Within DFT-r2SCAN, tetragonal LaCdSb2 (#129) is found to have a volume of 28 Å³ per atom.
Within r²SCAN+rVV10, rhombohedral BaTiO3 is found to have a volume of 13 Å³ per atom. Experimentally, BaTiO3 (R3m) has a volume of 12.84 Å³/atom (diffraction).
ilmenite-type CaSnO3 was studied in r²SCAN+rVV10, where its volume equals 13 Å³ per atom. In experiments on it, the volume is 13.29 Å³/atom (diffraction).
triclinic KMo3Se9 (#1) was studied in r²SCAN+rVV10, where its volume equals 24 Å³ per atom.
orthorhombic Li2AgAs (#63) was studied in r²SCAN+rVV10, where its volume equals 17 Å³ per atom.
Within DFT-r2SCAN, rhombohedral KCrTe2 (#166) is found to have a volume of 30 Å³ per atom.
Within r²SCAN+rVV10, orthorhombic WO2F (#74) is found to have a volume of 14 Å³ per atom.
tetragonal LaZnGa3 (#119) was studied in DFT-r2SCAN, where its volume equals 20 Å³ per atom.
Within DFT-r2SCAN, cubic LaRhGe (#198) is found to have a volume of 23 Å³ per atom.
KNi2Ge2 (I4/mmm) was studied in DFT-r2SCAN, where its volume equals 20 Å³ per atom.
Within r²SCAN+rVV10, hexagonal LiYCl2 (#194) is found to have a volume of 19 Å³ per atom.
Within DFT-r2SCAN, rhombohedral BaPdBr6 (#148) is found to have a volume of 30 Å³ per atom.